Computed values

CuAu-type NiPt, NSP calculation / GGA-PBE / density of electronic states g(E) within roughly 0.4 eV on either side of the Fermi level 1.791 states/eV per atom / total energy minus that of the run with ferromagnetic starting moments 43.93 meV per Ni atom
Cs3Sb (Fm-3m), at 2 GPa / LDA (remark: without LO-TO splitting) / maximum zone-center phonon frequency (no LO-TO splitting) 96 cm^-1
PbCdS2 (P3m1) / GGA-PBE / harmonic mean of the directional hole effective masses 0.793 mₑ
ScCdInO4 (R3m), under 7.5 GPa / r²SCAN / wavenumber of the lowest-lying optical phonon at the Brillouin zone centre (negative if imaginary) 51.35 cm^-1
Ti4Pt3NiSi8 (Pm), uniaxial [001] strain of -2% / GGA-PBE / maximum distance from Pt to its first-shell neighbors 2.941 Å / average lateral strain 0.715 %
RhCo (P-6m2) / MACE-MPA-0 (machine-learned potential) / volume 13 Å³/atom
In4GaAs3Sb2 (Cm), -0.8% biaxial strain in the (010) plane / GGA-PBEsol / lattice parameter a 14.38 Å / unit-cell edge length b 4.395 Å / unit-cell parameter c 10.59 Å / calculated density 5.687 g/cm³ / mean nearest-neighbour distance 2.601 Å / shortest Sb–X distance (X in the first shell) 2.637 Å
HfSSe, nanosheet, at the lattice parameters of PtSSe / GGA-PBEsol / mean nearest-neighbour distance 2.566 Å / vertical height h between the lowest and highest atoms 3.055 Å / mean distance d_avg of the 6 nearest atoms from the Hf site 2.588 Å
Cd2Zn2SSe3 (Pm) / Stillinger-Weber (force field) / bulk elastic modulus 65 GPa
yttrium orthoniobate (YNbO4) (P21/c), +1.2% biaxial strain parallel to (001) / r²SCAN / maximum distance from Y to its first-shell neighbors 2.357 Å / out-of-plane strain normal to (001) -0.953 %
trigonal Te (P3121), +1.5% biaxial strain in the (10-10) plane / r2SCAN+rVV10 / calculated VBM–CBM gap 0.2 eV; vs measured: unstrained Te (P3221): band gap 0.33 eV
ordered Ge0.25Si0.75 (R3m), under 1.5 GPa / GW (G0W0 from PBE) / calculated min. direct gap 1.741 eV
PtFe (Pm-3m) / r²SCAN (remark: not the ground state) / net magnetic moment μ 1.8 μB per atom; vs measured: PtFe (L1_0, P4/mmm): saturation moment per atom 1.7 μB (approximate value, magnetometry)
B2 YZn (Pm-3m), +1% biaxial strain in the (111) plane / PET-MAD-S 1.6 (machine-learned potential) / strain energy 1.911 meV atom⁻¹ / mean in-plane normal stress in the tension-positive convention 1.300 GPa
Ga5AlPAs5 (P3m1) / SevenNet-0 (machine-learned potential) / E_form -0.4 eV atom⁻¹
PdNiSi2 (P21), -2.25% uniaxial strain along [001] / GGA-PBEsol / maximum distance from Si to its first-shell neighbors 3.065 Å
NiZnSe2 (R-3m), -2.4% biaxial strain parallel to (0001) / GGA-PBE / calculated VBM–CBM gap 0.0 eV
aluminum orthotantalate (AlTaO4) (P2/c), under 3 GPa / GGA-PBEsol / H − H(P-4m2) -184.9 meV atom⁻¹
Sr2Mn2O5 (P4/mmm), NSP calculation / GGA-PBEsol / volume 12 Å³/atom; vs measured: Sr2Mn2O5 (Pbam): volume 12.58 Å³/atom (diffraction)
Fe2CoNiB2 (Cm) / GGA-PBEsol / lattice parameter a 7.035 Å / unit-cell edge length b 4.159 Å / unit-cell parameter c 4.977 Å / calculated density 8.084 g/cm³ / mean nearest-neighbour distance 2.092 Å / β angle of the conventional unit cell 134.9 °
Mn3FeAs4 (Pm) / GGA-PBE / mean distance d_avg of the 8 nearest atoms from the As site 2.570 Å
Ge3STe2 (P-3m1) / GGA-PBE / E_form -0.1 eV atom⁻¹
YAgO2 (P63/mmc), +3.6% (0001) biaxial strain, out-of-plane dimension fixed / GGA-PBE / wavenumber of the lowest-lying optical phonon at the Brillouin zone centre (negative if imaginary) 38.18 cm^-1 / average high-frequency dielectric constant 4.786 / polarization-averaged long-wavelength refractive index 2.188 / optical birefringence (extraordinary minus ordinary) -0.030
ordered Sn0.4Ge0.6 (Cm) / r2SCAN+rVV10 (remark: doubtful: it includes the strain energy of another functional's geometry) / E_form 0.0 eV atom⁻¹
tetragonal strontium acetylide / r²SCAN / volume 19 Å³/atom; vs measured: volume 19.09 Å³/atom (diffraction)
Bi3InS3Se3 (R3m) / PET-MAD-S 1.6+D3(BJ) (machine-learned potential) / volume 26 Å³/atom
Ga3B3N4P2 (P3m1), under 1.5 GPa / rev-vdW-DF2 / volume 12 Å³/atom
NaGaTe2, nanosheet / PBE+D3 (remark: doubtful) / WF 5.3 eV
Fe3Ni2 (P4/mmm), +2% (001) biaxial strain, out-of-plane dimension fixed / GGA-PBEsol / net magnetic moment μ 1.8 μB per atom; vs measured: unstrained Fe0.6Ni0.4 (alloy, Fm-3m): saturation moment per atom 1.82 μB
Ru2Rh (Cmcm), -3% (100) biaxial strain, out-of-plane dimension fixed / GGA-PBEsol / calculated VBM–CBM gap 0.0 eV
TiNbCN (R3m), under +3.38% shear between [1-100] and [0001] / LAK / density of electronic states g(E) within roughly 0.2 eV on either side of the Fermi level 0.337 states/eV per atom
InNa3Se2 (Pmmm), at 0.5 GPa / PET-OMAD-S (machine-learned potential) / volume 31 Å³/atom